[r²SCAN] YSc3C2Te2 (space group P3m1): modulus of rigidity (G) = 64.0 GPa, Young's modulus of elasticity = 159 GPa, Poisson's ratio = 0.24, D_calc = 5.41 g/cm³, bulk modulus = 102 GPa, Ranganathan–Ostoja-Starzewski anisotropy index = 0.09
[r2SCAN + spin-orbit coupling] CuScZrS4 (space group Imma): spin-splitting energy ΔE (VB) = 0.00 meV, valence-band spin-splitting constant = 0.00 eV Å, magnitude of the conduction-band spin splitting = 0.00 meV, spin-splitting parameter α of the conduction band = 0.00 eV Å
[r²SCAN] OsRa2O6 (space group Fm-3m): volume per atom = 16.5 A^3/atom
[r²SCAN] Al5ZnFe10 (space group I422): formation energy per atom = -0.07 eV per atom
[r²SCAN] Ag5Y (space group C2/m): n(Y 4d) per atom summed over filled states = 2.2, yttrium 4d band centre (filled states only, Fermi level at zero) = -2.51 eV, n(Ag 4d) per atom summed over filled states = 9.8, silver 4d band centre (filled states only, Fermi level at zero) = -4.97 eV
[r2SCAN + spin-orbit coupling] Nb4Ag2O11 (space group R3c): band gap E_g including spin-orbit coupling (r2SCAN) = 2.64 eV [measured: band gap = 3.1 eV]
[r2SCAN+rVV10] ordered CdTe0.875Se0.125 (space group F-43m): average Bader charge of Cd = 0.63 e, average Bader charge of Te = -0.61 e, average Bader charge of Se = -0.81 e
[r²SCAN] Na6BaHg2 (space group P4/mmm): principal EFG component V_zz at the Ba site = 3.19 ×10²¹ V/m², asymmetry parameter of the electric field gradient at Ba = 0.00, absolute value of the nuclear quadrupole coupling constant of barium = 18.2 MHz, highest pure quadrupole resonance frequency of barium = 9.11 MHz
[r²SCAN] double perovskite tricalcium tungstate: average Bader charge of Ca = 1.60 e, average Bader charge of W = 3.15 e, average Bader charge of O = -1.32 e
[r2SCAN + spin-orbit coupling] Pt2Pd5Ni4 (space group C2/m): magnetocrystalline anisotropy constant = 1.53 MJ/m³, magnetocrystalline anisotropy energy = 0.36 meV per magnetic atom, anisotropy field = 8.2 T, magnetic hardness parameter κ = 2.97, theoretical maximum energy product = 43 kJ/m³, spin part of the magnetisation = 0.47 T
[r²SCAN] PtGdP (space group P-6m2): net spin moment = 2.41 μ_B/atom
[r²SCAN] WCaSrBaO6 (space group P-1): principal EFG component V_zz at the Ba site = -2.78 ×10²¹ V/m², asymmetry parameter of the electric field gradient at Ba = 0.82, absolute value of the nuclear quadrupole coupling constant of barium = 15.9 MHz, highest pure quadrupole resonance frequency of barium = 8.79 MHz, principal EFG component V_zz at the Sr site = -6.40 ×10²¹ V/m², asymmetry parameter of the electric field gradient at Sr = 0.34